{"compound": "Cs2HfTa3O9F3", "space_group": "P-43m, no. 215", "method": "r2SCAN meta-GGA", "modulus of rigidity [GPa]": 65, "Young's modulus [GPa]": 162}
{"compound": "Hf3SnO2(AsO4)4", "space_group": "Cm, no. 8", "system": "neutral vacancy on the O sublattice, O-rich conditions", "method": "r2SCAN meta-GGA", "defect formation energy [eV]": 2.3}
{"compound": "PdPtGaAl(100)", "space_group": "P2_1, no. 4", "method": "r2SCAN meta-GGA", "vacuum work function [eV]": 4.6}
{"compound": "rutile germanium(IV) oxide", "space_group": "P4_2/mnm, no. 136", "observed": "band gap = 4.68 eV (rutile, 10 K, optical absorption)", "method": "HSE06 hybrid DFT", "calculated bandgap [eV]": 3.8}